{"formula": "LaVGe3", "sg": "P63/mmc", "xc": "DFT-PBEsol", "calculated VBM–CBM gap [eV]": 0.00}
{"formula": "TlSbP2Se6", "sg": "P21", "xc": "r2SCAN+rVV10", "G [GPa]": 10, "Young's modulus of elasticity [GPa]": 26}
{"formula": "Cu2CoB2O6", "sg": "P21/c", "xc": "r2SCANh", "E_form [eV per atom]": -1.74}
{"formula": "10H-ZnS", "sg": "P63mc", "case": "(11-20) surface", "xc": "DFT-r2SCAN", "remark": "on (11−20), next to S and Zn", "energy barrier for H2 dissociation from the molecularly adsorbed state (r²SCAN) [eV]": 1.13, "energy barrier for dissociating gaseous H2 on the surface (r²SCAN) [eV]": 1.066, "H2 dissociated-state energy with the fragments next to each other (r2SCAN meta-GGA) [eV]": 0.84, "energy of the H2 dissociation transition state with the r2SCAN functional [eV]": 1.07}
{"formula": "Pt4Ag5", "sg": "I4/mmm", "xc": "DFT-r2SCAN", "atomic volume [Å3/atom]": 16.3}
{"formula": "HgCdSe2", "sg": "P-4m2", "case": "interstitial Au atom (Au_i)", "xc": "the study of a defect (r2SCAN+rVV10, against HSE06's band edges)", "energy of formation of the defect with the Fermi energy at the gap centre, in the growth limit that favours it [eV]": 0.31, "ΔE_f of the interstitial (E_F at mid-gap, μ of the pure element) [eV]": 0.31}
{"formula": "Co2Be", "sg": "I4/mmm", "xc": "DFT-r2SCAN", "atomic volume [Å3/atom]": 9.4}
{"formula": "Ba2InRuO6", "sg": "P-3m1", "xc": "DFT-r2SCAN", "frequency of the lowest Γ-point optical mode [cm⁻¹]": -79, "maximum phonon frequency ω_max at the Gamma point (no NAC) [cm⁻¹]": 796}
{"formula": "Sc4AsS2", "sg": "Cmcm", "xc": "DFT-r2SCAN", "elongation of the equilibrium crystal shape": 1.04, "flatness of the Wulff polyhedron": 1.05, "area fraction of the dominant facet family in the Wulff shape [%]": 50, "weighted surface energy of the Wulff shape [J/m²]": 0.978, "E_f of a 5 nm nanoparticle [eV per atom]": -1.519, "Wulff shape sphericity Ψ": 0.89}
{"formula": "La3Mg4Si4", "sg": "Immm", "xc": "DFT-r2SCAN", "E_form [eV per atom]": -0.51}
{"formula": "CdZn3O4", "sg": "P3m1", "xc": "DFT-HSE06", "calculated minimum direct band gap [eV]": 1.75, "calculated band gap with SOC [eV]": 1.74, "mass density [g/cm³]": 5.97, "decomposition energy ΔE_d (compound minus competing phases) [meV per atom]": 42, "lab value": "CdZn3O4 (alloy, P63mc): band gap 2.46 eV (film, near-band-edge luminescence)"}
{"formula": "Sr2Ti3Ta4O18", "sg": "P21/c", "xc": "DFT-HSE06", "calculated VBM–CBM gap [eV]": 4.61}
{"formula": "FeCoNi3", "sg": "Cmcm", "xc": "DFT-r2SCAN", "elongation of the equilibrium crystal shape": 1.02, "flatness of the Wulff polyhedron": 1.01, "weighted surface energy of the Wulff shape [J/m²]": 2.412, "E_f of a 5 nm nanoparticle [eV per atom]": 0.125, "Wulff shape sphericity Ψ": 0.94}
{"formula": "V2Ru3Be(20-21) slab", "sg": "P-3m1", "xc": "DFT-r2SCAN", "E_vac − E_F [eV]": 4.31}
{"formula": "L11 PtAg", "xc": "DFT-r2SCAN", "net magnetization [Bohr magnetons per atom]": 0.00}
{"formula": "Ti4GaN2", "sg": "P63/mmc", "xc": "DFT-r2SCAN", "mass density [g/cm³]": 5.40, "decomposition energy ΔE_d (compound minus competing phases) [meV per atom]": 60, "cohesive energy [eV per atom]": 5.80, "DOS at E_F [per eV per atom]": 0.38}
{"formula": "MnCrO3(SeO3)", "sg": "P21", "xc": "r2SCAN+U+rVV10", "bulk elastic modulus [GPa]": 45}
{"formula": "Nb5Te4", "sg": "I4/m", "xc": "DFT-r2SCAN", "net magnetization [Bohr magnetons per atom]": 0.00}
{"formula": "Th4SbTe3", "sg": "P4/mmm", "case": "(104) surface", "xc": "DFT-r2SCAN", "remark": "on (104), with the saddle 0.39 eV below the gas", "energy barrier for dissociating gaseous NH3 on the surface (r²SCAN) [eV]": 0.00}
{"formula": "ThCu2Ge2(104) slab", "sg": "I4/mmm", "xc": "DFT-r2SCAN", "surface energy γ [J/m²]": 1.11}
{"formula": "CaZrBi", "sg": "I4/mmm", "xc": "r2SCAN+rVV10", "net magnetization [Bohr magnetons per atom]": 0.00}
{"formula": "Y7Al24TiO48", "sg": "C2", "xc": "DFT-r2SCAN", "remark": "the magnetic order is undecided", "maximum local magnetic moment [Bohr magnetons]": 0.73, "magnetisation μ_0M [T]": 0.01, "energy by which FM order is favored over the best competing order [meV per magnetic atom]": 0.0}
{"formula": "Y2ZrN3", "sg": "Immm", "xc": "DFT-r2SCAN", "net magnetization [Bohr magnetons per atom]": 0.00}
{"formula": "Nb8Mo7SbO32", "sg": "Fmmm", "xc": "r2SCAN+U", "remark": "the magnetic order is undecided", "maximum local magnetic moment [Bohr magnetons]": 1.72, "magnetisation μ_0M [T]": 0.06, "magnitude of the spin polarisation of the Fermi-level density of states [%]": 61, "energy by which FM order is favored over the best competing order [meV per magnetic atom]": -65}
{"formula": "Ta3B2(100) slab", "sg": "P4/mbm", "xc": "DFT-r2SCAN", "E_vac − E_F [eV]": 4.15}
{"formula": "TlBC4N4", "sg": "I41/a", "xc": "r2SCAN+rVV10", "self-trapped hole level depth [eV]": 2.41, "self-trapping energy E_ST of a hole [eV]": 1.108}
{"formula": "Bi3InS6", "sg": "R3m", "xc": "r2SCAN+rVV10", "atomic volume [Å3/atom]": 25.2}
{"formula": "Ti3O5(001) slab", "sg": "Cmcm", "case": "slab: large", "xc": "DFT-r2SCAN", "F adsorption energy (r2SCAN) [eV]": -2.31}
{"formula": "Sc2Sn3", "sg": "P-1", "xc": "DFT-r2SCAN", "mass density [g/cm³]": 6.29, "decomposition energy ΔE_d (compound minus competing phases) [meV per atom]": 78, "cohesive energy [eV per atom]": 4.02, "DOS at E_F [per eV per atom]": 0.54}
{"formula": "TaGe", "sg": "P213", "xc": "r2SCAN, with the LDA for the positron", "bulk positron lifetime [ps]": 127}
{"formula": "La2Pd4Cu3", "sg": "C2/m", "case": "(001) surface", "xc": "the study of adsorption in HSE06 (starting from r2SCAN's structures)", "HSE06 adsorption energy of H [eV]": -0.62, "energy of adsorption of CO from the Heyd–Scuseria–Ernzerhof (HSE06) functional [eV]": -1.032, "difference in adsorption energy (H minus CO) at the HSE06 level [eV]": 0.42}
{"formula": "AgMg2InS4", "sg": "Cm", "xc": "r2SCAN+rVV10", "E_form [eV per atom]": -1.07}